crystal & symmetry & case & theory & remark & result & experimental value \\
\hline
1T-PdSe2 & P-3m1 & +2.25% shear strain between [0001] and [1-100] & r2SCAN & - & DOS within ~0.2 eV of E$_{F}$ 0.371 states/eV per atom; mean magnitude of the group velocity on the Fermi surface 5.058 10⁵ m/s; E$_{strained}$ − E$_{unstrained}$ 0.477 meV atom⁻¹; τ 0.294 GPa & - \\
PbSn4SeTe4 & I4mm & - & HSE06 & - & formation energy per atom -0.3 eV/atom & - \\
Zr4GaN3 & Pm-3m & - & TM & - & average volume per atom 14 Å3/atom & - \\
Ag$_{2}$SSe$_{3}$SiSr & P1, #1 & - & MACE-MPA-0 (machine-learned potential) & - & formation energy per atom -0.8 eV/atom & - \\
Br$_{2}$La$_{2}$P & C2/m, #12 & - & HISS & - & theoretical energy band gap 0.0 eV & - \\
GaMgNO & Pca2$_{1}$, #29 & - & r2SCAN & - & lowest q = 0 optical phonon frequency ν$_{opt}$ (minus sign if imaginary) 139.4 1/cm; mean electronic dielectric constant ε$_{∞}$ 4.030; orientationally averaged refractive index in the long-wavelength limit 2.007 & - \\
CdCl$_{3}$Cs & P6$_{3}$/mmc, #194 & - & r²SCAN+SOC & - & average volume per atom 31 Å3/atom & CdCl3Cs (Pm-3m): volume 28.12 Å³/atom (diffraction) \\
MoNbV$_{4}$ & I$\bar{4}$m2, #119 & - & HISS & - & theoretical energy band gap 0.0 eV & - \\
Sr2CaAl & P4mm & - & PBEsol & - & bulk modulus 20 GPa & - \\
TeBiI & P3m1 & - & rVV10 & - & lowest q = 0 optical phonon frequency ν$_{opt}$ (minus sign if imaginary) 58.71 1/cm; mean phonon thermal conductivity κ$_{ph}$ at a temperature of 300 K 2.050 W/(m·K); lattice thermal conductivity perpendicular to the c axis at 300 K 2.621 W/(m·K); phonon thermal conductivity along the c-axis at 300 K 0.909 W/(m·K); average lattice thermal conductivity of the isotopically pure crystal at 300 K 2.063 W/(m·K) & thermal conductivity 1 W/(m K) (polycrystal, 300 K, less the electrons' part, laser flash with Dulong-Petit heat capacity), thermal conductivity 0.86 W/(m K) (in the basal plane, 295 K, less the electrons' part) \\
α-Sn & Fd-3m & +2.4% biaxial strain in the (001) plane & r2SCAN & - & DOS within ~0.2 eV of E$_{F}$ 0.047 states/eV per atom; E$_{strained}$ − E$_{unstrained}$ 8.286 meV atom⁻¹; mean biaxial stress (tension positive) 1.496 GPa & - \\
chalcostibite CuS$_{2}$Sb & Pnma, #62 & - & vdW-DF2 & doubtful: it includes the strain energy of another functional's geometry & formation energy per atom -0.3 eV/atom & formation enthalpy -126.9 kJ/mol (powder, 298 K, EMF with a Cu+ solid electrolyte) \\
fcc erbium dihydride & - & biaxially strained by -1% in the (110) plane & PBEsol+SOC & - & net magnetic moment μ 0.8 μB per atom & - \\
Al$_{2}$BaCaHg$_{2}$ & P$\bar{3}$m1, #164 & - & BEEF-vdW & without LO-TO splitting & highest optical phonon frequency at Γ 230 1/cm & - \\
V3SnN & Pm-3m & - & LAK & - & DOS within ~0.2 eV of E$_{F}$ 0.975 states/eV per atom & - \\
AgCdGeNaO$_{4}$ & I$\bar{4}$, #82 & - & SevenNet-l3i5 (machine-learned potential) & without LO-TO splitting & highest optical phonon frequency at Γ 667 1/cm & - \\
Br$_{4}$CaRa & C2/m, #12 & - & r2SCAN & - & mean electronic dielectric constant ε$_{∞}$ 3.173; orientationally averaged refractive index in the long-wavelength limit 1.781 & - \\
FIRb & I4/mmm, #139 & - & AM05 & - & lowest q = 0 optical phonon frequency ν$_{opt}$ (minus sign if imaginary) 43.11 1/cm & - \\
B$_{4}$Co$_{2}$Ta & Immm, #71 & - & rVV10 & doubtful: it includes the strain energy of another functional's geometry & formation energy per atom -0.4 eV/atom & - \\
Cu$_{2}$SnSr & R$\bar{3}$m, #166 & - & LDA & - & DOS within ~0.2 eV of E$_{F}$ 0.303 states/eV per atom; mean magnitude of the group velocity on the Fermi surface 7.319 10⁵ m/s & - \\
Ir$_{5}$Ru & P4/mmm, #123 & - & r2SCAN & - & resistivity ρ at 300 K 6 μΩ cm & - \\
Al$_{2}$GaZr & I4/mmm, #139 & - & HSE06 & - & lowest q = 0 optical phonon frequency ν$_{opt}$ (minus sign if imaginary) 79.83 1/cm & - \\
CeNiO$_{3}$ & R$\bar{3}$c, #167 & - & HSE06 & not the ground state; doubtful & theoretical energy band gap 0.0 eV & - \\
BiF$_{6}$Li & P312, #149 & - & PET-MAD-S 1.6 (machine-learned potential) & - & stiffness matrix element C44 19.20 GPa; Poisson's ratio (Hill) 0.178; polycrystalline longitudinal sound velocity 3.222 km s⁻¹; polycrystalline transverse sound velocity 2.016 km s⁻¹; Debye temperature from elastic constants 281.4 K & - \\
Cu$_{2}$IrMn & I4/mmm, #139 & - & vdW-DF-cx & doubtful: it includes the strain energy of another functional's geometry & formation energy per atom 0.1 eV/atom & - \\
B$_{2}$PSb & R3m, #160 & +1.5% biaxial strain in the (0001) plane & r2SCAN & - & lowest q = 0 optical phonon frequency ν$_{opt}$ (minus sign if imaginary) 156.0 1/cm; mean phonon thermal conductivity κ$_{ph}$ at a temperature of 300 K 113.5 W/(m·K); lattice thermal conductivity perpendicular to the c axis at 300 K 118.4 W/(m·K); phonon thermal conductivity along the c-axis at 300 K 103.7 W/(m·K); average lattice thermal conductivity of the isotopically pure crystal at 300 K 129.0 W/(m·K) & - \\
Sr2TiSnO6 & C2/m & - & PBEsol & - & formation energy per atom -2.8 eV/atom & - \\
Nb4VCrC2N4 & Cm & -3% biaxial strain in the (100) plane & PET-OMAD-S (machine-learned potential) & without LO-TO splitting & highest optical phonon frequency at Γ 756 1/cm & - \\
Cr3Ge & Pm-3n & - & HSE06 & - & average volume per atom 12 Å3/atom & - \\
NbO$_{4}$Y & P2/c, #13 & - & HSE06 & doubtful: it includes the strain energy of another functional's geometry & E − E(I41/a) -1.70 meV atom⁻¹ & - \\
HfMo$_{2}$P$_{4}$Ta & Pmm2, #25 & - & PBEsol & without LO-TO splitting & highest optical phonon frequency at Γ 427 1/cm & - \\
AsBa$_{4}$ITe$_{2}$ & I4/mmm, #139 & - & MS-PBEl & - & theoretical energy band gap 1.1 eV & - \\